Computed values

Compound	Space group	System	Theory	Remark	Result	measured
TiHfGe2Te8	No. 8	freestanding sheet, 2-layer	rVV10	-	cleaving energy 0.48 J/m²	-
Li6SbBi	No. 166	neutral lithium-site vacancy (V_Li) (next to 1 Bi, 10 Li and 3 Sb), 32-atom supercell under -0.5% (0001) biaxial strain ({111} of the parent cubic lattice)	PBEsol	doubtful	net spin magnetic moment per cell 0.202 μ_B; largest local spin magnetic moment μ_spin 0.017 μ_B	-
ordered Mg0.5Zn0.5O	No. 12	(010) surface plane, 6.0 Å thick film	PBEsol	-	average distance from each atom to its closest neighbor 1.990 Å; vertical distance between the film's topmost and bottommost nuclei 4.726 Å; min. internuclear distance 1.964 Å	-
InGaSe2	R3m	-	PET-OMAD-S+D3(BJ) (machine-learned potential)	-	ΔEf -0.45 eV atom⁻¹	-
zincblende InSb	-	(110) surface plane, 11.7 Å thick film	PET-MAD-S 1.6 (machine-learned potential)	-	specific surface energy 0.47 J/m²	-
Na2LiN3C3O3	Cm	-	PBE	-	mean bond length at the Na site for 6-fold coordination 2.481 Å	-
RhThSi3	No. 107	(100) surface plane, 8.5 Å thick film	r2SCAN	-	average distance from each atom to its closest neighbor 2.505 Å; vertical distance between the film's topmost and bottommost nuclei 6.487 Å; min. internuclear distance 2.264 Å	-
β-Ag2Te	-	(010) surface plane, 6.6 Å thick film	r2SCAN+D4	-	E_vac − E_CBM 4.32 eV	-
rocksalt ZrN	No. 225	(001) surface plane, 4.6 Å thick film	optB88-vdW	doubtful: it includes the strain energy of another functional's geometry	specific surface energy 1.72 J/m²	-
ZrSnS4	Pc	neutral S-on-Sn antisite, 24-atom cell	HSE06@PBE	-	theoretical widest band gap in the vicinity of the Fermi level 1.375 eV; theoretical gap between the highest occupied and lowest unoccupied levels 1.375 eV	-
C49-TiSi2	-	-	LDA	-	a-axis lattice constant 3.488 Å; lattice constant b 13.26 Å; length of lattice vector c 3.530 Å; volumetric mass density 4.231 g/cm³; average distance from each atom to its closest neighbor 2.466 Å; min. internuclear distance 2.373 Å	density = 3.85 g/cm³ (C49, X-ray); TiSi2 (Cmcm): a = 3.55, b = 13.49, c = 3.55 Å (film, X-ray diffraction, on the paper's own axes)
GeSi2N4	No. 11	(010) surface plane, 7.5 Å thick film	PBEsol	doubtful: it includes the strain energy of another functional's geometry	specific surface energy 2.58 J/m²	-